Computed values

t-barium tin tetrafluoride | optB86b-vdW | volume per atom 17.2 Å^3/atom
LiPd4Zn3 (P4/mmm), non-spin-polarized | r²SCAN | volume per atom 13.7 Å^3/atom
NaB6 (Pm-3m) | PBE | volume per atom 10.3 Å^3/atom
Cs2NaTaS4 (Cmc2_1) | r²SCAN | volume per atom 35.0 Å^3/atom
AgMnF3 (Pmn2_1) | r2SCAN+U | volume per atom 14.1 Å^3/atom
BaPbNi2O6 (P312) | r²SCAN | volume per atom 14.8 Å^3/atom
1T-platinum(IV) sulfide | r2SCAN+rVV10 | volume per atom 18.7 Å^3/atom [lab value: volume = 18.26 Å³/atom (diffraction)]
Cu3ScSe3 (R-3) | r²SCAN | volume per atom 18.5 Å^3/atom
NiRh (I4_1/amd) | r²SCAN | volume per atom 12.4 Å^3/atom
cesium nonachlorodibismuthate (R-3m) | r2SCAN+rVV10 | volume per atom 32.2 Å^3/atom
TiTaNi6 (Pmm2) | r²SCAN | volume per atom 11.7 Å^3/atom
TiMnAs (Pnma) | r²SCAN | volume per atom 14.6 Å^3/atom
GdNi2Sn2 (P4/nmm) | r²SCAN | volume per atom 19.2 Å^3/atom
Tl2Cu2SiSe4 (C2) | r2SCAN+rVV10 | volume per atom 22.7 Å^3/atom
NaCoTi2O6 (Cm), non-spin-polarized | r2SCAN+U | volume per atom 12.5 Å^3/atom
NiCoPt2O6 (Cmmm) | HSE06 | volume per atom 10.5 Å^3/atom
Ta4NiP (P4/mcc) | r²SCAN | volume per atom 15.4 Å^3/atom
dipotassium peroxide (Cmce) | PBE | volume per atom 19.8 Å^3/atom
CaPbTe2 (P4/mmm) | r2SCAN+rVV10 | volume per atom 33.2 Å^3/atom
Ti2Cd7B2 (P-6m2) | r²SCAN | volume per atom 17.4 Å^3/atom
CeRu2Al2 (P-3m1) | r²SCAN | volume per atom 17.9 Å^3/atom
LaMgAlTe4 (I222) | r²SCAN | volume per atom 32.4 Å^3/atom
HfTa2VO6 (P-1) | PBE | volume per atom 13.6 Å^3/atom
MnFeO3 (R-3) | r2SCAN+U | volume per atom 10.1 Å^3/atom
V2OF3 (P21) | r2SCAN+U | volume per atom 11.6 Å^3/atom
CeCuSi (P6_3/mmc) | PBE | volume per atom 19.9 Å^3/atom [lab value: volume = 20.44 Å³/atom (diffraction)]
IrHg (P4/mmm) | r²SCAN | volume per atom 17.0 Å^3/atom
Y3Ir4Ga4 (Immm) | r²SCAN | volume per atom 18.5 Å^3/atom
NaPtAs (Pnma) | r²SCAN | volume per atom 18.3 Å^3/atom
ErRhIn (P-62m) | PBE | volume per atom 21.1 Å^3/atom [lab value: volume = 20.59 Å³/atom (diffraction)]
Ca2Be4Ge3B6 (P4/mmm) | PBE | volume per atom 12.8 Å^3/atom
Mo4As2Se11 (P3) | r2SCAN+D4 | volume per atom 25.1 Å^3/atom